DFT results

We ran LDA+U on AsLuO8TaY in #119 and found that its me* is 0.54 m_e.
When Fe2Ge3Mn in #65 is calculated with PBEsol, the mean atomic volume is 14 Å³/atom.
When AlTi3Zn2 in #123 is calculated with PBEsol, the electronic DOS in a window of about ±0.2 eV centered on the Fermi energy is 0.985 states/eV per atom, the Hill-averaged shear modulus GH is 55.98 GPa, the E_VRH is 145.6 GPa, the elastic modulus C11 is 152.1 GPa, the elastic modulus C12 is 106.4 GPa and the elastic modulus C13 is 102.3 GPa.
When C2HfMo2N in #156 is calculated with HSE06, the calculated band gap is 0.0 eV.
When CuP2Te2Tl3 in #115 is calculated with PBEsol (remark: without LO-TO splitting), the maximum zone-center phonon frequency (no LO-TO splitting) is 272 cm^-1.
We ran LMBJ on CdS2Te2Zn3 in #6 and found that its directionally averaged hole effective mass (harmonic mean) is 0.361 m_e.
We ran PET-OMAD-S (machine-learned potential) on zinc blende OZn (uniaxially strained by +2.4% along [001]) (remark: without LO-TO splitting) and found that its maximum zone-center phonon frequency (no LO-TO splitting) is 389 cm^-1. In the lab, OZn (P63mc) shows a highest zone-centre phonon of 552 cm⁻¹ (the silent B1 mode, at 10 K, by inelastic neutron scattering, on a single crystal).
When Al3Ti in #47 is calculated with rev-vdW-DF2, the electronic DOS in a window of about ±0.2 eV centered on the Fermi energy is 0.544 states/eV per atom.
We ran LDA on As2Bi4Se3 in #164 and found that its E_f is -0.2 eV/atom.
We ran r2SCAN+rVV10 on NbS3SeSn in #156 and found that its calculated band gap is 0.0 eV.
We ran rVV10 on Si2TaTe2Zr in #74 and found that its mean atomic volume is 23 Å³/atom.
When NbRuSi in #187 (under biaxial strain of +3% in the (10-10) plane) is calculated with PET-OMat-S (machine-learned potential), the strain-induced change in total energy is 23.29 meV per atom and the mean biaxial stress (tension positive) is 7.948 GPa.
When Ag2Cu3Pt in #187 is calculated with PBEsol+SOC, the electronic DOS in a window of about ±0.2 eV centered on the Fermi energy is 0.346 states/eV per atom.
When BaNb2O6 in C2/m (-2.4% uniaxial strain along [001], other dimensions held) is calculated with HISS+SOC, the lowest zone-centre optic mode frequency (negative when imaginary) is 86.41 cm^-1.
When Al2As7Ga4In in #160 is calculated with PBEsol (remark: doubtful), the lattice contribution to the thermal conductivity normal to the c axis at 300 K is 20.24 W/(m K) and the κL along the c axis at 300 K is 11.23 W/(m K).
We ran DD-RSH-CAM+SOC on Ag2O3 in #43 and found that its calculated minimum vertical band gap is 2.469 eV.
When HgMoO4 in C2/c is calculated with PBEsol, the maximum phonon frequency at Γ (simulation cell) is 911.1 cm^-1.
We ran HSE06+D3(BJ) on AsS2Sb2 in #12 (at 2 GPa) and found that its mean atomic volume is 22 Å³/atom. As measured, AsS2Sb2 (C2/m) at ambient pressure has a volume of 24.04 Å³/atom (diffraction).
When ordered ZnS0.5Te0.5 in #115 (uniaxially strained by -0.8% along [001]) is calculated with PBEsol, the calculated band gap is 0.9 eV. As measured, unstrained ZnS0.5Te0.5 (alloy) has a band gap of 2.36 eV.
We ran PET-OMAD-S+D3(BJ) (machine-learned potential) on W2Se3Te in P-6m2 and found that its E_f is -0.4 eV/atom.
When AgAsCl6Cs in #5 is calculated with HSE03, the lowest zone-centre optic mode frequency (negative when imaginary) is 25.10 cm^-1.
When Cs3AuBr2 in Immm is calculated with HSE06, the calculated band gap is 3.8 eV.
We ran PBEsol on OSrTeZn in #186 and found that its εs is 12.
We ran PET-MAD-S 1.6 (machine-learned potential) on TiNb2Al9 in Fmmm and found that its E_f is -0.5 eV/atom.
When Na2YSbSe4 in P2/m is calculated with LDA, the directionally averaged hole effective mass (harmonic mean) is 0.390 m_e.
We ran r2SCAN on Ir2Sc3Tl in #123 and found that its cell parameter a is 3.143 angstrom, its cell parameter along the c axis is 11.49 angstrom, its ρ_calc is 10.59 g/cm3, its avg. NN distance rNN is 2.828 angstrom and its average nearest-neighbor distance around Ir (CN = 8) is 2.780 angstrom.
We ran SevenNet-0 (machine-learned potential) on Ag2RhO2F in P-3m1 (remark: without LO-TO splitting) and found that its maximum zone-center phonon frequency (no LO-TO splitting) is 443 cm^-1.
We ran DSH on H6IrK2Na in #225 (under biaxial strain of +1.6% in the (110) plane) and found that its calculated minimum vertical band gap is 5.854 eV.
We ran r2SCAN on RhCuAl4 in P4/mcc and found that its electronic DOS in a window of about ±0.4 eV centered on the Fermi energy is 0.352 states/eV per atom.
We ran r2SCAN+D3(BJ) on KY2F7 in Cmmm and found that its mean electronic dielectric constant ε∞ is 2.072 and its direction-averaged n(0) is 1.439.
We ran LDA on Ba2O3Sr in #63 (at 3 GPa) and found that its mean atomic volume is 18 Å³/atom.
When delafossite AgAlO2 in R-3m (+2.4% biaxial strain in the (10-10) plane, other dimensions held) is calculated with r2SCAN+D4, the εs is 10.